r2SCAN+D4 predicts that Pt3Te in I4/mmm has a crystallographic density Dx of 15.31 g cm⁻³, an E_hull (compound itself excluded from the hull) of 76 meV/atom and a density of states at the Fermi energy of 0.80 per eV per atom.
Experimentally, NiAs3 (Im-3) has a density of 6.43 g/cm³ (skutterudite). DFT (r2SCAN) predicts that nickelskutterudite (NiAs3) in Im-3 has a crystallographic density Dx of 6.50 g cm⁻³, an E_hull (compound itself excluded from the hull) of 18 meV/atom, a cohesive energy of the solid of 3.51 eV per atom and a density of states at the Fermi energy of 0.59 per eV per atom.
DFT (r2SCAN) predicts that the (010) surface of MgBeGeSiN4 in Pc, no. 7 has an ionization potential (IP) of 5.77 eV.
r2SCAN, from the optical spectrum predicts that Cu37Ga9Si6 in R3m, no. 160 has an ωp,intra of 3.33 eV.
DFT (PBEsol) gives the (10-11) surface of YNi4B in P6/mmm (no spin) a work function φ of 3.86 eV.
r2SCAN+rVV10 gives PtSn3Se4S4 in P-3m1, no. 164 (temperature: 300) a lattice thermal conductivity κL in the c direction at room temperature from the phonon BTE with the r2SCAN functional of 0.56 W/mK.
DFT (r2SCAN) gives TiMo2C3 in P-3m1, no. 164 a K0 of 318 GPa.
DFT (r2SCAN) predicts that θ-tantalum(III) nitride in P-6m2, no. 187 has a magnetic moment per atom of 0.00 μB/atom.
DFT (r2SCAN) predicts that AlCr(BO3)2 in R-3, no. 148 has an atomic volume of 8.3 Å3/atom.
hybrid DFT (HSE06) predicts that Pb2Hf7O16 in R-3, no. 148 has a theoretical bandgap of 4.50 eV.
r2SCAN+rVV10 gives Mg3TeSe2 in P6_3/mmc, no. 194 a crystallographic density Dx of 4.48 g cm⁻³, an E_hull (compound itself excluded from the hull) of 39 meV/atom and a cohesive energy of the solid of 3.51 eV per atom.
DFT (r2SCAN) predicts that the (100) surface of TlAuGeTe3 in I422, no. 97 has an ionization potential (IP) of 5.36 eV.
As measured, NiGa2O4 (alloy, Fd-3m) has a thermal conductivity of 4 W/(m K) (film, 40 nm, 295 K, time-domain thermoreflectance). Boltzmann equation in r2SCAN+U+rVV10 gives NiGa2O4 (nickel gallium oxide) in Imma, no. 74 (temperature: 300) (remark: without scattering by spins) an orientation-averaged phonon thermal conductivity at room temperature calculated with vdW-corrected r²SCAN+U of 38.5 W/mK, a smallest principal value of the lattice thermal conductivity tensor at room temperature from the Boltzmann transport equation with r²SCAN+U of 37.99 W/mK and a κ_lat anisotropy ratio (max/min) at room temperature from BTE calculations using r2SCAN with a Hubbard U correction of 1.03.
r2SCAN+rVV10 gives Hg3As4O8 in P2/c, no. 13 an enthalpy of formation of -0.90 eV per atom.
When AgI (phase not stated) is measured, the electronic permittivity is 4.9 (optical dielectric constant). DFT (r2SCAN) predicts that AgI (silver monoiodide) in P3_221, no. 154 has a clamped-ion permittivity ε∞ computed with the r2SCAN functional of 5.65.
Boltzmann equation in PET-MAD, on a structure that the potential relaxed and DFT didn't gives LaZnAlP2O in R3m, no. 160 (temperature: 300) a relative coherence contribution to the lattice thermal conductivity at room temperature (BTE, machine-learned potential) of 0.96 %, a τ_4ph⁻¹/τ_tot⁻¹ for heat-carrying phonons at room temperature (machine-learned potential, Boltzmann equation) of 6.9 %, a phonon MFP at 50% of cumulative κL at room temperature from the Boltzmann transport equation with an MLIP of 66.8 nm, a MLIP lattice thermal conductivity in the a direction at room temperature from the phonon BTE of 10.02 W/mK, a BTE-calculated LTC along the b axis at room temperature using a machine-learning force field (MLFF) of 10.02 W/mK and a κph ∥ c (300 K, BTE, ML potential) of 6.43 W/mK.
r2SCAN+rVV10 predicts that KBa6Ag3Te14 in P6_3/mcm, no. 193 (temperature: 300) has a τ_4ph⁻¹/τ_tot⁻¹ for heat-carrying modes (r2SCAN-BTE, T = 300 K) of 12.4 % and a thermal-conductivity-weighted median phonon mean free path at room temperature from r2SCAN BTE calculations of 21.5 nm.
DFT (r2SCAN) predicts that the (30-2) surface of Tl2LuSc5Te10 in Pm, no. 6 has an E_surf of 0.27 J/m².
DFT (r2SCAN) gives HfZrSe2 in P-6m2 a crystallographic density Dx of 9.00 g cm⁻³, an E_hull (compound itself excluded from the hull) of -1 meV/atom, a cohesive energy of the solid of 5.72 eV per atom and a density of states at the Fermi energy of 0.07 per eV per atom.
DFT (r2SCAN) gives ZnB4N4 in P-3m1, no. 164 a lowest plasma energy ħω_p over all polarisations of 0.00 eV, an intermediate-to-maximum principal plasma frequency ratio of 1, an α_sol (flat surface) of 67 %, a visible light transmittance of a film 10 nm thick of 79 %, a quasi-static Q_LSPR (−ε1/ε2) at 633 nm of 0.00 and a 633 nm reflectivity of 10 %.
In the lab, Lu2Ti2O7 (Fd-3m) shows a density of 7290 kg/m³. DFT (r2SCAN) gives pyrochlore Lu2Ti2O7 in Fd-3m a crystallographic density Dx of 7.41 g cm⁻³, an E_hull (compound itself excluded from the hull) of 19 meV/atom and a cohesive energy of the solid of 7.04 eV per atom.
Experiment gives MgO (Fm-3m) a thermal conductivity of 52 W/(m K) (300 K, handbook value). DFT (r2SCAN) predicts that MgO in Fm-3m (temperature: 300, grain: 20) has a lattice thermal conductivity κL in the c direction at room temperature from the phonon BTE with the r2SCAN functional of 58.26 W/mK.
DFT (r2SCAN) predicts that Li2SmScFe2H12 in I-42d, no. 122 has a shear modulus of 53 GPa and a Young's modulus of 131 GPa.
strained cells' levels (r2SCAN, without spin-orbit coupling) predicts that ordered Ba0.5Ca0.5CdSnP2 in R3m, no. 160 (temperature: 600, bands: hse06, carriers: holes, doping: 19) has a hole deformation potential of 2.4 eV.